At the revPBE level, zinc cadmium oxide (ZnCd3O4) [P-43m, cubic] shows a heat of formation of -0.99 eV atom⁻¹.

According to PBE, the (100) surface of SiGe [Pmma] (5.9 Å film, hydrogen-capped) has an E_vac − E_CBM of 3.20 eV.

At the SevenNet-l3i5 (machine-learned potential) level, Nb6AsP5 [Imm2, orthorhombic] shows a volume of 16.4 Å3/atom.

According to PET-OMAD-S (machine-learned potential), tetragonal SiS2 [I-42d] has a volume of 21.8 Å3/atom. In the lab, it shows a volume of 21.34 Å³/atom (diffraction).

According to mBJ, Sn2SiGeO8 [Pmmm] has a hole effective mass (harmonic mean over directions) of 2.209 m_0.

At the PET-MAD-S 1.6 (machine-learned potential) level, the (11-20) surface of ThCd2 [P6/mmm] (15.1 Å film) shows a surface energy σ of 1.15 J m-2.

According to PBE, manganese platinum antimonide (MnPtSb) [F-43m, cubic] has a density of states within about 0.2 eV of the Fermi energy of 0.311 states/eV per atom, a mean Fermi speed of 6.993 10⁵ m/s, a spin polarization near the Fermi level of 62.72 % and a largest local magnetic moment (spin contribution) of 3.887 Bohr magnetons. As measured, MnPtSb (F-43m) has an ordered moment of 4.02 μB (half-Heusler, for Mn, spin moment only, XMCD sum rules).

At the PBEsol level, yttrium scandium aluminum oxide (YScAl2O6) [Imm2, orthorhombic] (remark: doubtful: the cell and its end members may not have kept one structure) shows an YAlO3–ScAlO3 mixing energy (Imma endmembers as reference) of 8.619 meV per atom.

At the rev-vdW-DF2 level, Mn-site Mg in MnPS3 [C2/m, monoclinic] (site fraction 1/6) shows a net spin magnetisation per cell of 5 Bohr magnetons and a largest local magnetic moment (spin contribution) of 4.181 Bohr magnetons.

According to BLYP, L1₁-ordered PtCu(10-10) surface (5.4-Å-thick slab) has a density of states within about 0.2 eV of the Fermi energy of 0.734 states/eV per atom.

At the r²SCAN level, WGeSi(001) surface [Cmcm, orthorhombic] (11.6-Å-thick slab) (remark: doubtful: it includes the strain energy of another functional's geometry) shows a surface energy σ of 2.09 J m-2.

At the vdW-DF-cx level, a (11-20)-oriented surface of niccolite (NiAs) (3.6-Å-thick slab) (remark: doubtful: it includes the strain energy of another functional's geometry) shows a surface energy σ of 0.93 J m-2.

According to LDA, an isolated sheet of tantalum molybdenum selenide (TaMoSe4) [Cm, monoclinic] (layer count 1) has a work function of 5.77 eV.

According to PBEsol, a neutral Si-on-Ge antisite defect (site 4 of 5) in SnSi4Ge5 [Cm, monoclinic] (simulation box of 30 atoms) has a computed widest band gap in the vicinity of the Fermi level of 0.350 eV and a computed energy of the lowest unoccupied state relative to the highest occupied state of 0.350 eV.

According to PBEsol, Ti2TaPd3Si2Ge [Pm, monoclinic] has a density of states within about 0.4 eV of the Fermi energy of 0.580 states/eV per atom and a Ti2TaPd3Ge3–Ti2TaPd3Si3 mixing energy (Amm2 endmembers as reference) of -3.978 meV per atom.

At the PBE level, PbSbAsO6(11-20) surface [P312, trigonal] (10.4-Å-thick slab) shows an IP of 7.20 eV.